According to MS-PBEl, trigonal PtAl5 [P-3m1] has an atomic volume of 16.0 A^3/atom.

According to rVV10, triclinic C18H8B2N4O4 [P-1] (at 2 GPa) has an atomic volume of 10.0 A^3/atom. In the lab, C18H8B2N4O4 (P-1) at ambient pressure shows a volume of 11.64 Å³/atom (173 K, diffraction).

At the BEEF-vdW level, tetragonal Re2IrNi3Ga2 [P-4m2] shows an atomic volume of 13.3 A^3/atom.

According to MS0, HfNbF6 [Fm-3m] has an atomic volume of 17.7 A^3/atom.

At the HSE06 hybrid DFT level, hexagonal WCo3 [P-6m2] (remark: doubtful: it relaxed to a cell whose proportions differ from the given one's by over 8%) shows an atomic volume of 13.6 A^3/atom. In the lab, WCo3 (P63/mmc) shows a volume of 11.69 Å³/atom (diffraction).

At the vdW-DF2 level, cubic Zr4Ni5Pt3Sn4 [P-43m] shows an atomic volume of 18.3 A^3/atom.

According to DFT (PBEsol), Cd3HgZn6S10 [Pm] has an atomic volume of 21.4 A^3/atom.

At the DFT-LDA level, CuGaSi2O6 [R3] (+2% biaxial strain in the (0001) plane) shows an atomic volume of 8.9 A^3/atom.

According to r2SCAN meta-GGA, cubic CoNiAs [F-43m] has an atomic volume of 12.9 A^3/atom.

According to r2SCAN meta-GGA, tetragonal Cu3Pb [I4/mmm] has an atomic volume of 15.1 A^3/atom.

According to DFT-LDA, tetragonal Co4Pt5Zn [P4/mmm] has an atomic volume of 12.8 A^3/atom.

At the MS0 level, tetragonal Cs2GeBr4 [I4/mmm] shows an atomic volume of 39.7 A^3/atom.

At the r2SCAN meta-GGA level, orthorhombic Pb3O4 [Pbam] (+0.5% uniaxial strain along [100]) shows an atomic volume of 17.1 A^3/atom. In the lab, unstrained Pb3O4 (P42/mbc) shows a volume of 18.20 Å³/atom (293 K, diffraction).

According to r2SCAN meta-GGA, rhombohedral HfPd4In3 [R-3m] has an atomic volume of 17.6 A^3/atom.

According to DFT (PBEsol), Cr2N [P42/mnm] has an atomic volume of 9.5 A^3/atom. When Cr2N (P-31m) is measured, the volume is 9.97 Å³/atom (diffraction).

According to DFT-LDA, cubic PtCu3Al4 [Im-3m] has an atomic volume of 12.9 A^3/atom.